Calculated properties

HSE06+D3(BJ) gives ZnTe in R-3m a calculated band gap of 1.70 eV. In experiments on ZnTe (F-43m), the band gap is 2.26 eV.

HSE06 predicts that SrSO4 (strontium sulphate) in No. 141 (in the CaSO4 lattice) has a calculated band gap of 8.48 eV.

TASK predicts that ordered AlTe0.75Se0.25At in No. 1 (at 0.5 GPa) has a calculated band gap of 2.45 eV.

HSE06 predicts that δ′-dititanium nitride has a calculated band gap of 0.00 eV.

BLYP+D4 predicts that ordered BeCdS0.5Te1.5 in No. 25 has a calculated band gap of 1.08 eV.

HSE12s gives LiNbO3-type ZnGeO3 in R3c a calculated band gap of 4.17 eV.

HSE06 predicts that HgMoO4 (mercuric molybdate) in No. 15 has a calculated band gap of 3.54 eV.

r2SCANh+SOC predicts that ordered Ga0.875Al0.125As0.875Sb0.125 in No. 160 has a calculated band gap of 0.39 eV.

HSE06 predicts that CsK3GaI5 in P1 has a calculated band gap of 3.83 eV.

vdW-DF3-opt1 gives V2O5 (divanadium pentoxide) in No. 2 (+2% uniaxial strain parallel to [100]) a calculated band gap of 1.81 eV. Measurements on unstrained V2O5 (orthorhombic alpha-V2O5, Pmmn) find an optical gap of 2.47 eV (powder, UV-Vis absorption).

r2SCAN predicts that Rb4I3BrF4 in Amm2 (+0.5% uniaxial strain along [001]) has a calculated band gap of 1.84 eV.

mBEEF gives PdRu7Si4 in I-42m (on the lattice of PdPt7Si4) a calculated band gap of 0.00 eV.

WC gives cubic rhenium(VI) oxide (at 12 GPa) a calculated band gap of 0.00 eV. As measured, ReO3 (Pm-3m) at ambient pressure has a band gap of 0 eV (metallic, no gap).

LDA predicts that ordered Mg0.25Zn0.75O in No. 156 (+1.5% uniaxial strain parallel to [0001]) has a calculated band gap of 1.13 eV. In the lab, Mg0.25Zn0.75O (alloy, P63mc) shows a band gap of 3.83 eV (film, optical absorption).

HSE06 predicts that ordered Zn0.25Mg0.75S0.75Se0.25 in No. 160 (in the CdMg3S3Se lattice) has a calculated band gap of 3.07 eV.

PBE0-1/3 gives NiZrF6 in No. 225 (biaxially strained by -1.5% in the (001) plane) a calculated band gap of 8.95 eV.

MN12-SX gives SrCdO2 in No. 123 a calculated band gap of 1.42 eV.

GW (G0W0@HSE06) predicts that ordered Hg0.25Zn0.75S0.25Te0.75 in No. 160 has a calculated band gap of 0.77 eV.

B1WC gives ZrMo2O8 in Pmn21 a calculated band gap of 4.55 eV.

TPSS predicts that Pb3ZnSTe3 in No. 160 (in the Pb3CdSTe3 lattice) (remark: doubtful: a control may not isolate what it is meant to, or may not be quite as described) has a calculated band gap of 0.45 eV.

rSCAN gives AuMg2GaO4 in No. 121 (in the AgMg2GaO4 lattice) a calculated band gap of 0.27 eV.

HSE06 predicts that Hf4RhZn in No. 123 (biaxially strained by +2% in the (001) plane) has a calculated band gap of 0.00 eV.

N12-SX predicts that Ti2TaWC4 in P2/m has a calculated band gap of 0.00 eV.

HSE03 gives BaAg2SeTe in No. 156 a calculated band gap of 1.17 eV.